DFT results

[vdW-DF2] Heusler MnPd2Sn: magnetic moment per atom = 1.06 μ_B/atom [measured: saturation moment per atom = 1.058 μB (saturation magnetisation)]
[DFT-HSE06] Bi4Ce3Pd3 (space group No. 220): magnetic moment per atom = 0.12 μ_B/atom